crystal, symmetry, system, theory, result, experimental value
cubic Rh3Nb, "Pm-3m, No. 221", -, MS2, ΔH_f -0.57 eV/atom, -
Zn3In2S6, P3m1, -, r2SCAN+rVV10, volume 21.3 Å3/atom, volume = 22.29 Å³/atom (diffraction)
magnetite (Fe3O4), -, -, BEEF-vdW, c33 222 GPa; c44 57.7 GPa; c66 57.7 GPa, "C44 = 97.1 GPa (magnetite, single crystal, 298 K)"
RhSb3, Im-3, -, r2SCAN+D4, bulk modulus K 101 GPa, bulk modulus = 95 GPa (skutterudite)
AlB2-type ScB2, P6/mmm, -, optB88-vdW, ΔH_f -0.89 eV/atom, "formation enthalpy = -307 kJ/mol (298 K, solute-solvent drop calorimetry)"
rock-salt CaO, Fm-3m, -, rVV10, G_iso 78.6 GPa; polycrystalline Young's modulus E 191 GPa; Poisson's ratio (polycrystalline average) 0.216; c11 221 GPa; c12 57.5 GPa; c13 57.5 GPa, "shear modulus = 80.59 GPa (lime, 298 K), Young's modulus = 200 GPa (ceramic), Poisson's ratio = 0.21 (300 K, isotropic average from elastic moduli), C11 = 223 GPa (NaCl type, single crystal, 298 K), C12 = 57.7 GPa (lime, single crystal, 298 K)"
rhombohedral Fe2LuO4, "R-3m, No. 166", -, BLYP, P-wave velocity 5.73 km s⁻¹; speed of sound (shear) 2.89 km s⁻¹; θ_Debye 413 K, -
α-TeO2, -, -, PBE0, theoretical E_g 4.87 eV, optical gap = 3.75 eV (α)
monoclinic Pr2Te4O11, "C2/c, No. 15", -, r2SCANh, a 12.724 Å; cell parameter along the b axis 5.274 Å; lattice parameter c 16.444 Å; β angle 105.33 deg, -
spinel MoNa2O4, -, -, DFT-HSE06, a 9.119 Å, a = 9.12 Å (spinel)
orthorhombic Ba2SiO4, "Pnma, No. 62", -, r2SCANh, theoretical minimum direct band gap 6.25 eV, -
Nb4AlC3, P63/mmc, -, vdW-DF3-opt2, volume 12.9 Å3/atom, -
tetragonal CuLaOTe, "P4/nmm, No. 129", -, r2SCANh, a 4.177 Å; lattice parameter c 9.386 Å, "a = 4.181, c = 9.342 Å (Rietveld refinement of powder diffraction)"
Ba3Ho2P4S16, Pbcn, -, PBE0, ΔH_f -1.34 eV/atom, -
α-NbO2, "I41/a, No. 88", -, B3LYP, c33 380 GPa; c44 96.5 GPa; c66 63.9 GPa, "C33 = 388 GPa (low-temperature phase (distorted rutile), single crystal, low temperature), C44 = 94 GPa (low-temperature phase (distorted rutile), single crystal, low temperature), C66 = 57 GPa (single crystal, 293 K)"
spinel In2CdS4, -, on the r2SCAN structure, PBE0, theoretical E_g 2.86 eV, "band gap = 2.21 eV (300 K, indirect, reflectivity)"